formula; space group; system; experiment; theory; remark; result
δ-TaNO; -; (001) biaxial strain, ε = -3%; unstrained TaNO (C2/m): smallest direct gap 2.59 eV (powder, optical); MS0; -; calculated smallest direct gap 2.389 eV
rhombohedral In2GaAlP4; R3m, rhombohedral; -; -; PBEsol+D3; -; calculated smallest direct gap 1.001 eV
orthorhombic TeO2; P2_12_12_1, orthorhombic; -; TeO2 (alpha-TeO2 (paratellurite), P41212): smallest direct gap 3.79 eV (powder, diffuse reflectance spectroscopy); B1WC; -; calculated smallest direct gap 4.398 eV
triclinic CaCd2Al2Se6; P1, triclinic; constrained to the CaMg2Al2Se6 lattice; -; DD-r2SCANH; -; calculated smallest direct gap 3.352 eV
rhombohedral CaIn2SnO6; R3, rhombohedral; under an applied pressure of 3 GPa; -; r²SCAN; -; calculated smallest direct gap 2.619 eV
chalcopyrite AgAlS2; -; uniaxial ε_[001] = +2%, ε⊥ = 0; unstrained AgAlS2 (chalcopyrite, I-42d): band gap 3.13 eV; GGA-PBEsol; -; calculated smallest direct gap 1.746 eV
triclinic MgGaAlSeSTe2; P1, triclinic; ε_biax = +1.5% in the (010) plane, all other strains zero; -; HSE; -; calculated smallest direct gap 2.710 eV
tetragonal YAgOSe; P4/nmm, tetragonal; -; -; HSE; -; calculated smallest direct gap 2.017 eV
zinc-blende GaAs; F-43m; +2% biaxial strain in the (110) plane; unstrained GaAs (zincblende, F-43m): band gap 1.41 eV (300 K, variable-angle spectroscopic ellipsometry); GGA-PBEsol; doubtful: the gap is so narrow that the bands may be crossed or inverted; calculated smallest direct gap 0.052 eV
wurtzite BeS; P63mc; -; -; HSE06+D3(BJ); -; calculated smallest direct gap 6.273 eV
GaAl2P2As; P3m1; +0.75% biaxial strain in the (0001) plane; -; GLLB-SC; -; calculated smallest direct gap 2.618 eV
Sr2AgO2Br; R-3m; -; -; evGW0@r2SCAN; -; calculated smallest direct gap 4.700 eV
monoclinic Ca6S5Te; C2/m, monoclinic; -; -; evGW@r2SCAN; -; calculated smallest direct gap 4.729 eV
trigonal Li2SnF6; P-31m, trigonal; -; -; HSE; -; calculated smallest direct gap 7.737 eV
orthorhombic Be4Te3Se; Amm2, orthorhombic; -; -; WC; -; calculated smallest direct gap 1.943 eV
tetragonal Ga2AlBN4; P-42m, tetragonal; -; -; TASK; -; calculated smallest direct gap 4.067 eV
Sr4As2HBr; R-3m; -; -; optB88-vdW; -; calculated smallest direct gap 1.590 eV
trigonal Al3PAs2; P3m1, trigonal; -; -; HSE; -; calculated smallest direct gap 3.052 eV
monoclinic AlSi3C3N; Pm, monoclinic; -; -; HSE; -; calculated smallest direct gap 4.324 eV
rhombohedral CdPbF6; R-3, rhombohedral; -; -; HSE; -; calculated smallest direct gap 3.858 eV
GaSb; -; under an applied pressure of 4.5 GPa; GaSb (cubic, F-43m) at ambient pressure: band gap 0.7 eV (300 K); HSE; -; calculated smallest direct gap 1.392 eV
In2Si2O7; C2/m; -2% uniaxial strain along [001]; -; HSE; -; "calculated smallest direct gap 4.799 eV; energy relative to the unstrained cell 2.347 meV/atom; uniaxial stress, positive in tension -3.086 GPa"
Rb5LiSOTe; P4mm; -; -; HSE; -; calculated smallest direct gap 2.447 eV
trigonal RbKCd2As2; P-3m1, trigonal; -; -; HSE; -; calculated smallest direct gap 0.491 eV